Calculated properties

Calculations on cubic SrPd3S4 in #223 with r2SCAN meta-GGA yield a magnetic moment of 0.0 Bohr magnetons per atom. With r2SCAN meta-GGA, we obtain for trigonal In2ZrN2 in #164 a magnetic moment of 0.0 Bohr magnetons per atom. With r2SCAN0, we obtain for Sr16HgZr7O32 in P-1 a mean atomic volume of 15 Å³/atom. With r2SCAN meta-GGA, we obtain for trigonal Er6Ge2SiS14 in #143 a mass density of 5.65 g cm⁻³. Calculations on NiPb in P4/nmm with r2SCAN meta-GGA yield an elastic shear modulus of 17 GPa and an E-modulus of 47 GPa. With r2SCAN+rVV10, we obtain for CuBe2GaTe4 in Pmn21 a theoretical minimum direct band gap of 1.49 eV. Calculations on 2H-niobium(IV) selenide in #194 with r2SCAN+rVV10 yield a compression modulus of 45 GPa. In experiments on it, the bulk modulus is 41 GPa. Calculations on orthorhombic Ir4SnSb3 in #25 with r2SCAN meta-GGA yield a mass density of 13.35 g cm⁻³, a ΔE vs. competing phases of 53 meV per atom, an atomization energy per atom of 5.18 eV per atom and a density of states at the Fermi level of 0.40 per eV per atom. Calculations on the hexagonal Sr3RhPt2Sn3(11-20) surface in #189 with r2SCAN meta-GGA yield a specific surface energy of 0.8 J m⁻². Calculations on MgZnTeSe in R3m with HSEsol yield a magnetic moment of 0.0 Bohr magnetons per atom. Calculations on Fe5Co6Ga in Immm with r2SCAN meta-GGA yield a formation energy E_f of the most favorable swap defect between two different elements of -0.06 eV. With r2SCANh, we obtain for triclinic Mg11InSe4S8 in #1 a theoretical band gap Eg of 1.6 eV. With r2SCAN meta-GGA, we obtain for orthorhombic Ba10RuO11 in #71 a compression modulus of 80 GPa. With r2SCAN+rVV10, we obtain for rhombohedral Sr3Te2Br2 in #166 a mean atomic volume of 36 Å³/atom. Calculations on the orthorhombic CuBi(001) surface in #51 with r2SCAN meta-GGA yield a specific surface energy of 0.1 J m⁻². With r2SCAN meta-GGA, we obtain for the triclinic OsSi4P4(001) surface in #1 (remark: may be polar) a specific surface energy of 1.6 J m⁻². With HSE06 hybrid DFT, we obtain for Rb3Ho2I9 in P63/m (remark: 4f levels left out) a theoretical minimum direct band gap of 3.91 eV. With r2SCAN+U, we obtain for monoclinic Ni10Co5O16 in #5 a magnetic moment of 0.1 Bohr magnetons per atom. Calculations on RbMnAs in P4/nmm with r2SCAN+rVV10 yield a formation enthalpy of -0.7 eV per atom. Calculations on CsHf2B6 in Pbcm with r2SCAN meta-GGA yield a mass density of 6.06 g cm⁻³, an atomization energy per atom of 6.17 eV per atom and a density of states at the Fermi level of 0.208 per eV per atom. With r2SCAN meta-GGA, we obtain for triclinic Ag13Zn2 in #2 a compression modulus of 99 GPa. With r2SCAN meta-GGA, we obtain for LaCu3Ti4O12 in Im-3 a formation enthalpy of -2.7 eV per atom. Calculations on hexagonal Y5Ru3 in #193 (pH: 7) with a Pourbaix diagram (r2SCAN, with tabulated energies of ions and oxides) yield a Pourbaix decomposition energy at pH 7 and 0 V of 3.59 eV per atom, a proportion of atoms other than O and H forming aqueous or gaseous species at 0 V and pH 7 of 62 % and a volume ratio of oxygen-containing solid products to the parent phase at pH 7 and 0 V of 0.0. With r2SCAN+rVV10, we obtain for In4Al2S9 in P21 an elastic shear modulus of 18 GPa and an E-modulus of 47 GPa.